First-principles data

ordered CoSi0.25Ge0.75 in Im-3m | PBEsol | cell volume per atom 11.6 Å³ per atom
MgCNi3 in Pm-3m, S on the C site, 1 in 8 | PBE | density of states within about 0.4 eV of the Fermi energy 0.600 states/eV per atom
ZrWN2 in P3, neutral W-site vacancy (site 3 of 3), 36-atom cell, from the pure elements | MACE-MPA-0 (machine-learned potential) | energy of formation 1.59 eV
PbSnCl4 in Pmn21 | PBE | unit cell dimension a 4.463 Å | lattice parameter b 7.929 Å | ρ 4.502 g/cm3 | average nearest-neighbour interatomic distance 2.765 Å | average distance from Sn to its 7 nearest neighbors 3.026 Å
rock-salt AgCl in Fm-3m, (110) surface, 9.6 Å film | HSE06 | calculated electronic band gap 2.42 eV; vs lab value: bulk AgCl (rock-salt, Fm-3m): band gap = 3.2 eV (300 K, indirect)
SrH4O3 in Pmc21, sheet, 2 layers | HSE06@PBE | calculated electronic band gap 5.82 eV
ordered TiNiGe0.5Si0.5 in Pmn21, (100)-oriented surface, 3.7 Å film | PBEsol | work function Φ 4.47 eV
ordered ZnS0.5Se0.5 in R3m, (11-20)-oriented surface, 7.8 Å film | PET-OMat-S (machine-learned potential) | surface energy per unit area 0.32 J m⁻²
ordered Cd0.2Mg0.2Zn0.6O in Cm | PBE | cell volume per atom 13.1 Å³ per atom
GaAl2 in C2/c | LDA | density of states within about 0.4 eV of the Fermi energy 0.412 states/eV per atom
AlSb | PW91 | calculated electronic band gap 1.25 eV; vs lab value: band gap = 1.6 eV (zincblende, 0 K)
ordered Ge0.5Si0.5O2 in P21/c | PBE0+D3(BJ) | calculated electronic band gap 5.37 eV
grattarolaite (Fe3PO7) | PBE (remark: not the ground state) | unit cell dimension a 8.158 Å | c lattice constant 6.980 Å; vs lab value: a = 8.006, c = 6.863 Å (rhombohedral, hexagonal setting, 300 K, powder X-ray diffraction)
ordered Ga0.75Al0.25N in C2/m, (010)-oriented surface, 7.5 Å film | PBE | surface energy per unit area 2.00 J m⁻²
4H-NbSe2 in P-6m2, sheet, 2 layers | rev-vdW-DF2 | calculated electronic band gap 0.00 eV; vs lab value: bulk NbSe2 (P-6m2): band gap = 0 eV (a metal, no gap)
ordered W0.5Mo0.5Ge0.5Si1.5 in Amm2, (010)-oriented surface, 9.1 Å film | r²SCAN | average nearest-neighbour interatomic distance 2.532 Å | geometric slab thickness excluding atomic radii 7.297 Å | minimum atomic pair distance r_min 2.475 Å
Ga2AlAs2P in I-4m2, neutral As-on-Al antisite, 30-atom cell, from the pure elements | SCAN (remark: doubtful: it includes the strain energy of another functional's geometry) | energy of formation 2.68 eV
Ti2HfCN2 in I4/mmm | PBEsol | unit cell dimension a 3.099 Å | c lattice constant 12.94 Å
Cd3Se2Te in P3m1, (11-20) surface, 8.8 Å film | LDA | IP 5.72 eV
rock-salt TiC in Fm-3m, (001) surface, 12.9 Å film | LDA (remark: doubtful: it includes the strain energy of another functional's geometry) | surface energy per unit area 2.09 J m⁻²; vs lab value: TiC (Fm-3m): mean surface energy = 1.19 J/m² (face)
AlGaO3 in R3c, (11-20)-oriented surface, 9.7 Å film | LDA | IP 7.37 eV
GeBi2Te4 in R-3m, atomically thin sheet, 1 layer | rev-vdW-DF2 | energy of cleavage 0.33 J m⁻²
ordered Mg0.5Zn0.5SiO3 in R3 | rigid-ion Morse (force field) | v_t (polycrystal) 4.062 km/s | elastic Debye temperature θ_D 652.7 K
CdSb2 in Pna21, (100)-oriented surface, 22.7 Å film | PBE+D3(BJ) (remark: doubtful: it includes the strain energy of another functional's geometry) | surface energy per unit area 0.40 J m⁻²
VO2(R), (100)-oriented surface, 4.6 Å film | PBE | work function Φ 5.52 eV; vs lab value: VO2 (P21/c): work function = 4.81 eV
SnPtS2Se2 in P3m1, neutral Sn-on-Se antisite (next to 3 Pt), 24-atom cell | r2SCAN+D3(BJ) | average outward displacement of the defect's nearest neighbors -0.024 Å | maximum host-atom displacement Δr_max 0.170 Å
ordered Na0.5Li0.5MnS2 in Pmm2, As on the S site (site 1 of 4), 6.25% As | PBE (remark: not the ground state) | unit cell dimension a 3.500 Å | lattice parameter b 5.255 Å | c lattice constant 7.723 Å | avg. dopant–NN distance (2 neighbors) 2.446 Å | lattice volume change on a per-atom basis 0.766 %
RuPt in P-6m2, (11-20) surface, 8.2 Å film | r²SCAN | surface energy per unit area 2.45 J m⁻²
ordered AlP0.5As0.5 in Pm, neutral P-site vacancy (site 1 of 3), 24-atom cell, from the pure elements | PET-OMat-S (machine-learned potential) | energy of formation 3.90 eV
wurtzite ZnTe in P63mc, (11-20) surface, 8.6 Å film | HSE06@PBE | electron affinity 2.85 eV; vs lab value: ZnTe (F-43m): electron affinity = 3.5 eV (approximate value)
TaNbRu2 in P4/mmm | PBE | C13 177.9 GPa | C33 324.4 GPa | C44 72.85 GPa
LaAg2Mg in Fm-3m | PET-MAD-S 1.6 (machine-learned potential) | cell volume per atom 23.6 Å³ per atom